LiAgGa2S4 (I-42m), +1.2% biaxial strain in the (001) plane | PBEsol (remark: without LO-TO splitting) | highest-frequency Γ mode without LO–TO splitting 403 cm⁻¹
WV2S5Te (Cm, no. 8) | r2SCAN+D3(BJ) | formation energy from the elements -0.9 eV/atom
GeRu2O6 (P-31m) | HSE06 (remark: doubtful) | volume 10 Å³/atom
SiPtO4 (Cmmm, no. 65) | r2SCAN | mass density 8.469 g/cm^3 | average nearest-neighbor distance 1.819 Å | lattice parameter along the a axis 6.203 Å | unit cell dimension b 6.236 Å | c 2.911 Å | avg. NN distance at the Si site (6 neighbors) 1.806 Å
Ca2BiI (R-3m) | HSE06 | calculated bandgap 1.7 eV
Be2Zn3SSe4 (R3m, no. 160) | SevenNet-0 (machine-learned potential) | volume 21 Å³/atom
ordered Zn0.25Hg0.75Te (R3m, no. 160) | HSE06 | calculated smallest valence-to-conduction band gap at the same k-point 0.268 eV
BiAg2GaS4 (I-4) | MACE-MPA-0 (machine-learned potential) | volume 26 Å³/atom
15R-ZnS, +4.5% equibiaxial strain in (0001) | r2SCAN+D4 | volume 21 Å³/atom [observed: unstrained ZnS (15-layer polytype, R3m): volume 19.85 Å³/atom (diffraction)]
Hf3S3Se2Te (P3m1) | optB88-vdW | DOS within ~0.2 eV of E_F 0.190 states/eV per atom
ZrCu2Ga (Fm-3m, no. 225), uniaxially strained by -2.25% along [111] | optB88-vdW | calculated bandgap 0.0 eV
RuB2 (Pmmn, no. 59), [001]–[100] shear strain: +2.25% | WC | DOS within ~0.2 eV of E_F 0.210 states/eV per atom
ordered RbK0.5Na0.5PtC2 (Cm, no. 8) | PBEsol | G_VRH 17.00 GPa | Young's modulus (Voigt–Reuss–Hill average) 44.85 GPa | highest Gamma-point phonon wavenumber of the calculated cell 1805 cm⁻¹ | energy of mixing ΔE_mix (reference states: RbKPtC2 and RbNaPtC2, both in space group P3m1) -0.361 meV/atom | Poisson's ratio (Hill) 0.319 | polycrystalline longitudinal sound velocity 3.689 km/s
ordered Sr0.5Ca0.5Br2 (Cmmm, no. 65) | r2SCAN (remark: without LO-TO splitting) | highest-frequency Γ mode without LO–TO splitting 189 cm⁻¹
MgV2O6 (C2/m, no. 12), under 16 GPa pressure | PET-MAD-S 1.6 (machine-learned potential) | orientation-averaged phonon thermal conductivity at room temperature 8.728 W/(m·K) | orientation-averaged phonon thermal conductivity at room temperature for isotopically pure material 8.758 W/(m·K)
TiV2C2 (R-3m, no. 166) | SG4 (remark: without LO-TO splitting) | highest-frequency Γ mode without LO–TO splitting 678 cm⁻¹
GaS (Pnnm, no. 58) | r2SCAN (remark: without LO-TO splitting) | highest-frequency Γ mode without LO–TO splitting 399 cm⁻¹ [observed: GaS (hexagonal layered, P63/mmc): highest zone-centre phonon 360 cm⁻¹ (300 K, Raman spectroscopy)]
Fe3PtN (Pm-3m, no. 221) | LDA (VWN) | DOS within ~0.2 eV of E_F 0.923 states/eV per atom | DOS spin polarization near E_F -58.25 % | highest spin moment of any atom 2.395 Bohr magnetons
stannite Cu2CdSnS4 (I-42m, no. 121), under 6 GPa pressure | revPBE0 | calculated smallest valence-to-conduction band gap at the same k-point 2.047 eV [observed: Cu2CdSnS4 (stannite, I-42m) at ambient pressure: band gap 1.29 eV (direct)]
AlBAsSb (Pmm2), +1.5% uniaxial strain along [001] | PET-OMat-S (machine-learned potential) | volume 21 Å³/atom
Cs2OsO2F4 (C2/m, no. 12), uniaxially strained by +2.4% along [001] | r2SCAN | lattice parameter along the a axis 10.61 Å | unit cell dimension b 6.333 Å | c 5.106 Å | mass density 5.461 g/cm^3 | average nearest-neighbor distance 2.155 Å | shortest bond length from O to its first coordination sphere 1.737 Å
Pd9Al2Cd (P-3m1) | PBEsol | stiffness matrix element C33 291.6 GPa | stiffness matrix element C44 40.57 GPa | Poisson's ratio (Hill) 0.374 | polycrystalline longitudinal sound velocity 4.860 km/s | shear sound speed (polycrystalline) 2.181 km/s | elastic Debye temperature θ_D 299.1 K
Ca2NI (P6_3/mmc, no. 194), under 0.5 GPa pressure | v2-sregTM | calculated smallest valence-to-conduction band gap at the same k-point 2.521 eV
Zr2WAu (Fm-3m, no. 225) | HSE06 (remark: without LO-TO splitting) | highest-frequency Γ mode without LO–TO splitting 201 cm⁻¹
Sc4Fe3RuIn4 (Imm2, no. 44) | HSE06 | highest spin moment of any atom 2.720 Bohr magnetons
LaPbSbO6 (P312, no. 149), under 20 GPa pressure | r2SCAN | frequency of the lowest Γ-point optical mode (negative values denote imaginary frequencies) -84.41 cm⁻¹ | relative permittivity ε_r (electronic contribution, averaged over directions) 4.098 | directionally averaged long-wavelength refractive index 2.024 | linear birefringence (e-ray index minus o-ray index) -0.144
Pd5Hf (Cmmm, no. 65) | r2SCAN | frequency of the lowest Γ-point optical mode (negative values denote imaginary frequencies) 109.0 cm⁻¹
ordered CsGeTe0.5Se0.5S2 (P1, no. 1) | PBEsol | compression modulus 10 GPa
Sr2LuWO6 (C2/m, no. 12), [100]–[010] shear strain: +4.5% | PBEsol (remark: without LO-TO splitting) | highest-frequency Γ mode without LO–TO splitting 798 cm⁻¹
SiO2 (P6_322, no. 182), [11-20]–[1-100] shear strain: +3.38% | r2SCAN | strain energy per atom 1.131 meV/atom | σ_shear 1.095 GPa
chalcopyrite AgAlS2 (I-42d), -2% uniaxial strain along [001] | HSE06 | calculated smallest valence-to-conduction band gap at the same k-point 3.204 eV [observed: unstrained AgAlS2 (chalcopyrite, I-42d): band gap 3.13 eV]
CrFeCoGaC (Pmmm, no. 47) | HSE06 | DOS within ~0.4 eV of E_F 0.333 states/eV per atom | DOS spin polarization near E_F -1.12 % | highest spin moment of any atom 2.633 Bohr magnetons